Benchmark for Na2ZrO3 (C2/c)

Density
- calculated, r²SCAN: 3.438 g/cm³
- measured: 4 g/cm³

Formation energy
- calculated, SevenNet-l3i5 (machine-learned potential): -2.488 eV/atom
- calculated, GGA-PBEsol: -2.537 eV/atom
- calculated, r²SCAN: -2.724 eV/atom
- calculated, r2SCAN+D3(BJ): -2.756 eV/atom
- measured: -1686 kJ/mol, or -2.913 eV/atom (formation enthalpy, powder, 298.15 K, hydrofluoric-acid solution calorimetry)